crystal; space group; case; method; free-carrier plasma frequency ω_p [eV]; experimental value
ordered LaTe0.75S0.25; R-3m, no. 166; -; r²SCAN, from the optical spectrum; 2.79; -
HfTa3Si2; Fmm2; -; r²SCAN, from the optical spectrum; 3.89; -
Ba4ZrNb9O18; I4/mmm, no. 139; -; r²SCAN, from the optical spectrum; 2.62; -
ScTiSn; P4/nmm; -; r²SCAN+rVV10, from the optical spectrum; 2.24; -
V5Cr; Cmmm, no. 65; -; r²SCAN, from the optical spectrum; 6.26; -
YMgO; Cmce; -; r²SCAN, from the optical spectrum; 2.35; -
Ta3SiN; Cmcm, no. 63; -; r²SCAN, from the optical spectrum; 3.89; -
Ni2ZnSi2; P-3m1, no. 164; -; r²SCAN, from the optical spectrum; 5.20; -
Y4S5; I4/m, no. 87; wavelength: 633, thickness: 10; r²SCAN, from the optical spectrum; 4.27; -
AlNb3N4; Pm-3m, no. 221; wavelength: 800, thickness: 10; PBEsol, from the optical spectrum; 8.36; -
ZrNi2Zn3; P6/mmm, no. 191; -; r²SCAN+rVV10, from the optical spectrum; 4.47; -
La3Rh7Pd2; R-3m; -; r²SCAN, from the optical spectrum; 3.29; -
HfCoSi; Pnma; -; r²SCAN, from the optical spectrum; 1.84; -
palladium (Pd); Fm-3m, no. 225; -; r²SCAN, from the optical spectrum; 7.42; plasma energy 5.46 eV (Drude fit by eye to infrared optical constants)
Ca3Ni3Al; Cmcm, no. 63; -; r²SCAN, from the optical spectrum; 3.30; -
Ti4WC5; R-3m, no. 166; -; r²SCAN, from the optical spectrum; 4.00; -
Zr4FeCo; I422; -; r²SCAN, from the optical spectrum; 2.71; -
Ta8Ir; I4/mmm; -; r²SCAN+rVV10, from the optical spectrum; 5.31; -
La4TaN5; I4/m, no. 87; -; r²SCAN, from the optical spectrum; 3.42; -
Li5Ti8O16; P1, no. 1; -; r²SCAN, from the optical spectrum; 1.78; -
NbFeSi; Pnma, no. 62; -; r²SCAN+rVV10, from the optical spectrum; 2.51; -
NiAs-type scandium monotelluride; -; -; r²SCAN+rVV10, from the optical spectrum; 3.19; -
Bi6TaO12; R-3, no. 148; -; r²SCAN, from the optical spectrum; 1.47; -
Ca7Tl3O2; Cmmm, no. 65; -; r²SCAN, from the optical spectrum; 2.45; -
ZrTaN2; P4/mmm, no. 123; -; r²SCAN, from the optical spectrum; 9.86; -
Ti8Si; I4/mmm, no. 139; -; r²SCAN, from the optical spectrum; 2.89; -
TiRh3; Pm-3m, no. 221; -; r²SCAN, from the optical spectrum; 6.18; -
YNi3ZnAl; P-62m, no. 189; -; r²SCAN, from the optical spectrum; 4.13; -
LaB2C2; P4/mbm, no. 127; wavelength: 633, thickness: 10; PBEsol, from the optical spectrum; 4.69; -
MgRh6As4; P-6m2, no. 187; -; r²SCAN, from the optical spectrum; 2.84; -
BaPd4Ag8; I4/mmm, no. 139; -; r²SCAN, from the optical spectrum; 4.76; -
Sc3Co2Ge3; Cmcm, no. 63; wavelength: 633, thickness: 10; PBEsol, from the optical spectrum; 2.61; -